1. PbS in P63/mmc: r²SCAN r2SCAN gap without the coupling 1.70 eV; vs experimental value: PbS (galena, Fm-3m): band gap = 0.4 eV
2. KCd(NO2)3 in R3: r²SCAN r2SCAN gap without the coupling 2.68 eV
3. LuRhO3 perovskite: r²SCAN r2SCAN gap without the coupling 1.37 eV; vs experimental value: band gap = 2.2 eV
4. Ba3WN4 in Pbca: r²SCAN r2SCAN gap without the coupling 2.26 eV
5. ZrP2O6F2 in P-3m1: r²SCAN r2SCAN gap without the coupling 4.81 eV
6. C16H6O8Pb2 in C2/m: r²SCAN r2SCAN gap without the coupling 2.65 eV
7. (C6H10N2)Br2 in P-1: r²SCAN r2SCAN gap without the coupling 3.96 eV
8. BaSr2S3 in Immm: r²SCAN r2SCAN gap without the coupling 2.73 eV
9. Rb4H4Te2O10·10H2O in P-1: r²SCAN r2SCAN gap without the coupling 4.04 eV
10. TaO2At in Cmcm: r²SCAN r2SCAN gap without the coupling 0.41 eV
11. AgGa(SeO3)2 in Pnma: r²SCAN r2SCAN gap without the coupling 3.57 eV
12. CuGaSeS in I212121: r²SCAN r2SCAN gap without the coupling 0.91 eV; vs experimental value: CuGaSeS (I-42d): optical gap = 1.92 eV (temperature not clearly stated, probably 77 K, absorption)
13. C7H9FN2O2 in P-1: r²SCAN r2SCAN gap without the coupling 3.43 eV
14. SrYNpO6 in P-31c: r²SCAN r2SCAN gap without the coupling 1.52 eV
15. Na2Y2ZrSe6 in C2/m: r²SCAN r2SCAN gap without the coupling 1.67 eV
16. AcWO4F in C2/m: r²SCAN r2SCAN gap without the coupling 5.08 eV
17. sorensenite (Na4Be2SnSi6O18·2H2O): r²SCAN r2SCAN gap without the coupling 5.00 eV
18. ZnIn2SnO6 in R3: r²SCAN r2SCAN gap without the coupling 1.89 eV
19. NaAgZrSe3 in P21/m: r²SCAN r2SCAN gap without the coupling 0.68 eV
20. zirconium(IV) sulfide in C2/m: r²SCAN r2SCAN gap without the coupling 1.31 eV; vs experimental value: ZrS2 (1T octahedral layered, P-3m1): band gap = 1.68 eV
21. InF3 in R-3c: r²SCAN r2SCAN gap without the coupling 5.13 eV; vs experimental value: band gap = 8.2 eV
22. CsK2Bi2Br9 in P321: r²SCAN r2SCAN gap without the coupling 2.80 eV
23. KNaMnH9 in Pnma: r²SCAN r2SCAN gap without the coupling 4.52 eV
24. NaLa2InSe4 in P2/m: r²SCAN r2SCAN gap without the coupling 0.95 eV